Simulation summary

Task: estimate the G0W0 with spin-orbit coupling result for orthorhombic CaSnO$_3$ (space group Pnma).
Answer: calculated VBM–CBM gap 4.78 eV
Experimentally, it has a band gap of 4.4 eV (orthorhombic perovskite).

Task: estimate the an optimally tuned hybrid with spin-orbit coupling result for tetragonal CuCd$_2$InS$_4$ (space group I$\bar{4}$2m).
Answer: calculated VBM–CBM gap 1.73 eV

Q: What does DFT-r2SCAN give for Y16Bi15RuO48 (space group P1)?
A: The calculated VBM–CBM gap is 0.88 eV.

Q: What does HSEsol give for triclinic TlAg$_3$Cu$_4$Al$_8$Te$_{16}$ (space group P1) (no spin)?
A: The calculated VBM–CBM gap is 1.54 eV.

Q: What does DFT-HSE06 give for orthorhombic YCrO$_3$?
A: The calculated VBM–CBM gap is 4.43 eV.

Q: What does DFT-HSE06 give for tetragonal Y$_2$Ti$_2$O$_5$S$_2$ (space group I4/mmm)?
A: The calculated VBM–CBM gap is 1.96 eV.
Experiment gives it a band gap of 1.9 eV (Ruddlesden-Popper type layered perovskite, tetragonal, powder, UV-vis diffuse reflectance spectroscopy).

Task: estimate the r²SCAN+U result for orthorhombic Y$_2$Mo$_3$O$_{12}$ (space group Pba2).
Answer: calculated VBM–CBM gap 4.01 eV
Measurements on Y2Mo3O12 (phase not stated) find an optical gap of 4.1 eV (undoped, sol-gel sample, absorbs water, optical absorption).

Q: What does DFT-HSE06 give for Na6Hf2O7 (space group C2/c)?
A: The calculated VBM–CBM gap is 4.86 eV.

Task: estimate the DD-RSH-CAM with spin-orbit coupling result for rhombohedral YOF.
Answer: calculated VBM–CBM gap 8.53 eV
As measured, it has a band gap of 7.2 eV (powder).

Q: What does HSE06+D3 give for orthorhombic Sc$_3$BO$_6$ (space group Pnma)?
A: The calculated VBM–CBM gap is 6.18 eV.

Q: What does DD-r²SCANH with spin-orbit coupling give for monoclinic BaZnGaF$_7$ (space group P2$_1$/c)?
A: The calculated VBM–CBM gap is 10.75 eV.

Task: estimate the DD-RSH-CAM with spin-orbit coupling result for orthorhombic MgSnAsP (space group I2$_1$2$_1$2$_1$).
Answer: calculated VBM–CBM gap 1.81 eV

Task: estimate the DFT-r2SCAN result for monoclinic Rb$_2$Sc$_2$B$_2$TeO$_{10}$ (space group P2$_1$/c).
Answer: calculated VBM–CBM gap 3.85 eV

Q: What does DFT-HSE06 give for DyAgTe2 (space group P-421m) (remark: 4f levels left out)?
A: The calculated VBM–CBM gap is 1.46 eV.

Q: What does DD-r²SCANH with spin-orbit coupling give for orthorhombic BaZnO$_2$ (space group Cmcm)?
A: The calculated VBM–CBM gap is 4.96 eV.

Q: What does DD-RSH-CAM with spin-orbit coupling give for monoclinic BaGa$_2$As$_2$ (space group P2$_1$/c)?
A: The calculated VBM–CBM gap is 1.69 eV.

Q: What does DFT-r2SCAN give for monoclinic MnCo$_3$B$_4$ (space group P2$_1$/m)?
A: The calculated VBM–CBM gap is 0.00 eV.

Task: estimate the DFT-HSE06 result for α-PbO2-type TiO$_2$.
Answer: calculated VBM–CBM gap 4.21 eV
As measured, TiO2 (Pbcn) has an optical gap of 3.18 eV (nanostructure, roughly, taken as an indirect gap, at an unstated temperature, by EELS and diffuse reflectance, on a nanocrystalline powder).

Task: estimate the G0W0 with spin-orbit coupling result for triclinic CsSnSe$_3$ (space group P$\bar{1}$).
Answer: calculated VBM–CBM gap 2.23 eV

Task: estimate the DFT-HSE06 result for Cd4SeS3 (space group Pmn21).
Answer: calculated VBM–CBM gap 2.04 eV

Q: What does DFT-HSE06 give for cubic BaSrZnWO$_6$ (space group F$\bar{4}$3m)?
A: The calculated VBM–CBM gap is 4.52 eV.
Measurements on BaSrZnWO6 (Fm-3m) find a band gap of 3.5 eV (powder, 295 K, diffuse reflectance).

Q: What does r²SCANh give for BaSnO2 (space group Pbcm)?
A: The calculated VBM–CBM gap is 1.41 eV.

Task: estimate the DFT-HSE06 result for triclinic AgPb$_{27}$Ti$_2$O$_{33}$ (space group P1).
Answer: calculated VBM–CBM gap 1.33 eV

Task: estimate the DFT-HSE06 result for orthorhombic Cu$_2$CdGeTe$_2$Se$_2$ (space group Fmm2).
Answer: calculated VBM–CBM gap 0.60 eV

Task: estimate the DFT-HSE06 result for tetragonal AgZnGaTe$_3$ (space group I$\bar{4}$2d).
Answer: calculated VBM–CBM gap 1.38 eV

Task: estimate the r²SCAN+rVV10 result for monoclinic Al$_2$SeS$_2$ (space group Cc).
Answer: calculated VBM–CBM gap 2.65 eV

Task: estimate the DFT-r2SCAN result for monoclinic RhPt$_2$Bi$_4$ (space group C2/m).
Answer: calculated VBM–CBM gap 0.00 eV

Task: estimate the DFT-r2SCAN result for tetragonal Mn$_2$Co (space group I4$_1$/amd) (no spin).
Answer: calculated VBM–CBM gap 0.00 eV

Q: What does DFT-r2SCAN give for orthorhombic Ba$_2$ReN$_3$ (space group Cmce)?
A: The calculated VBM–CBM gap is 0.00 eV.

Task: estimate the r²SCAN0 result for rhombohedral Ca$_8$NiPt$_7$F$_{48}$ (space group R$\bar{3}$).
Answer: calculated VBM–CBM gap 3.89 eV

Q: What does DFT-HSE06 give for hexagonal Sr$_3$GaN$_3$ (space group P6$_3$/m)?
A: The calculated VBM–CBM gap is 1.42 eV.

Task: estimate the DFT-HSE06 result for CoAl15Ge16O48 (space group P312).
Answer: calculated VBM–CBM gap 4.36 eV